rhombohedral CuCrSe2 (copper chromium diselenide) (space group R3m), at a pressure of 15 GPa | HSE06 | average volume per atom: 17 Å³/atom [observed: CuCrSe2 (R3m) at ambient pressure: volume = 18.89 Å³/atom (diffraction)]